Simulation summary

formula & symmetry & system & method & remark & calculated band gap [eV] & observed \\
\hline
trigonal Pt$_{6}$GeSi$_{2}$ & #157 & - & AM05 & - & 0.0 & - \\
Cs2NaAlCl6 & Fm-3m & -3% biaxial strain in the (001) plane & PBE0@PBE & - & 6.4 & - \\
cubic WO$_{3}$ & #221 & +1% biaxial strain in the (001) plane & GGA-PBE & - & 0.6 & unstrained WO3 (γ, monoclinic I): band gap 2.6 eV (298 K) \\
tetragonal KMgSb & #129 & - & HSE06 hybrid DFT & - & 1.9 & - \\
orthorhombic SrAl$_{2}$SnO$_{6}$ & #44 & - & HSEsol & - & 2.7 & - \\
trigonal ordered Ga$_{0.5}$Al$_{0.5}$N & #156 & +1.5% biaxial strain in the (0001) plane & GGA-PBEsol & - & 2.5 & - \\
tetragonal Ag$_{4}$TiSe$_{2}$S$_{2}$ & #113 & - & HSE06 hybrid DFT & - & 2.0 & - \\
tetragonal KSn$_{2}$Br$_{5}$ & #140 & - & DFT-LDA & - & 2.2 & - \\
M'-YTaO$_{4}$ & - & - & SCAN & - & 4.5 & optical gap 5.1 eV (at an unstated temperature, from absorption and luminescence, on a powder) \\
rhombohedral MnFeTi$_{2}$O$_{6}$ & #146 & - & vdW-DF2 & not the ground state & 0.0 & - \\
Lu2S2Se & P-3m1 & - & optB88-vdW & - & 1.5 & - \\
rhombohedral Zn$_{2}$AsI & #160 & - & HSE06 hybrid DFT & - & 1.2 & - \\
orthorhombic ordered In$_{0.5}$Ga$_{0.5}$As & #31 & on the lattice of InGaP2 & PBEsol0 & - & 2.0 & unstrained In0.5Ga0.5As (alloy, F-43m): band gap 0.81 eV \\
CPH$_{6}$F & - & two-dimensional (2D) nanosheet & r2SCAN meta-GGA & - & 4.9 & - \\
YScN2 & P3m1 & - & GGA-PBEsol & - & 0.0 & - \\
orthorhombic ordered Ga$_{0.75}$Al$_{0.25}$As & #42 & - & HSE06@PBE & - & 1.5 & Ga0.75Al0.25As (alloy, F-43m): band gap 1.81 eV (film, 300 K, direct, reflectivity) \\